## gamma-manganous sulfide in #186
r2SCAN meta-GGA results
volume: 21.4 Å³/atom
observed: MnS (F-43m): volume 21.95 Å³/atom (diffraction)

## tetragonal perovskite sodium metatantalate
r2SCAN+rVV10 results
volume: 11.8 Å³/atom
observed: NaTaO3 (Pnma): volume 11.74 Å³/atom (diffraction)

## Fe₃Mo₃GeP₂ in #189
r2SCAN meta-GGA results
volume: 12.8 Å³/atom

## intermetallic Ba₂PtAu₂ in #63
r2SCAN meta-GGA results
volume: 29.6 Å³/atom

## Hf₂TaV₃O₁₄ (hafnium tantalum vanadium oxide) in #148
r2SCAN+U results
volume: 17.8 Å³/atom

## GaGeSe in #166
HSE06+D3 results
volume: 23.3 Å³/atom

## LuVO4 in C2/m
r2SCAN+rVV10 results
volume: 11.0 Å³/atom
observed: LuVO4 (I41/amd): volume 12.80 Å³/atom (298 K, diffraction)

## Ti7O13 in C2/m
r2SCAN meta-GGA results
volume: 11.2 Å³/atom
observed: Ti7O13 (P-1): volume 10.52 Å³/atom (diffraction)

## Na₆Si₂H₅S₄F in #5
HSE06 hybrid DFT results
volume: 17.3 Å³/atom

## CaBe₄SnO₇ (calcium beryllium tin oxide) in #186
r2SCAN+rVV10 results
volume: 8.9 Å³/atom

## Ga₈In₉Cu₁₈TlO₃₆ in #164
r2SCAN meta-GGA results
volume: 12.5 Å³/atom

## intermetallic PrNbRu₂ in #123
r2SCAN meta-GGA results
volume: 18.7 Å³/atom